First-principles data

SnAs2Se2Te2 [I-4m2, tetragonal] by r²SCAN -> formation energy 0.1 eV/atom
Cu2CoGaSe4 [Fmm2], spins up-up-down by HSE06 -> calculated band gap 0.0 eV
indium lithium oxide InLiO2 [P63/mmc, hexagonal] by r²SCAN -> formation energy -1.9 eV/atom
Hf2Zr2Pt3Au [Amm2] by PBEsol -> volume per atom 19 Å3/atom
BaAl2Si2O8 [P-3] by r²SCAN -> volume per atom 15 Å3/atom; vs observed: BaAl2Si2O8 (P21/c): volume 14.35 Å³/atom (diffraction)
LuHBrI [P3m1, trigonal] by vdW-DF (remark: doubtful: it includes the strain energy of another functional's geometry) -> formation energy -1.5 eV/atom
sulfur dioxide (SO2) [Aea2, orthorhombic], at 1 gigapascals by r2SCAN+D3(BJ) -> electron effective mass m* 2.10 m₀
strontium platinum oxide Sr2PtO4 [Cmmm, orthorhombic] by r²SCAN -> volume per atom 17 Å3/atom